Crystal  Space group  System  Method  Remark  Result  lab value
Ge2Si  C2/m  +1% biaxial strain in the (010) plane  HSE06@PBE  -  calculated Eg^dir 0.831 eV  -
Nb2VN3  P-3m1  at 1.5 GPa  PBE  -  N(E) within ~0.2 eV of EF 0.601 states/eV per atom  -
ordered Sc0.875Al0.125N  Cmmm, no. 65  -  LDA  -  formation energy per atom -2.19 eV/atom  -
baddeleyite-type hafnium oxide  -  -1.5% biaxial strain in the (001) plane  PBEsol  -  cell volume per atom 11.2 Å3/atom  unstrained HfO2 (P21/c): volume = 11.53 Å³/atom (diffraction)
TiTa2NbN4  P2/m  at 3 GPa  PBE  -  N(E) within ~0.2 eV of EF 0.429 states/eV per atom  -
h-TiAl2  -  -1% uniaxial strain along [010]  PBE  -  calculated band gap 0.00 eV  -
GeSiO4  F-43m  on the lattice of SnSiO4  HSE06@PBE  -  calculated Eg^dir 3.640 eV  -
zinc blende ZnS  F-43m, no. 216  -2% biaxial strain in the (001) plane  PET-OMAD-S (machine-learned potential)  -  strain energy 4.520 meV/atom; mean in-plane stress σ∥ (positive = tensile) -1.925 GPa  -
thortveitite-type indium germanate  -  +2.4% uniaxial strain along [001]  r2SCAN  -  directionally averaged hole effective mass (harmonic mean) 1.478 m0; strain energy 3.363 meV/atom; axial stress under uniaxial loading (tensile positive) 3.536 GPa  -
Hg2Be2S3Se  P3m1  -  PBE  -  minimum optical phonon frequency ω_min at the Γ point (imaginary modes negative) 17.62 cm^-1  -
WSeTe  -  2D sheet, +1.2% biaxial strain in its plane  HSE06@PBE  -  ionization potential 5.00 eV  -
In4GaAlSb6  Cm  -  PBE  doubtful: it includes the strain energy of another functional's geometry  formation energy per atom -0.13 eV/atom  -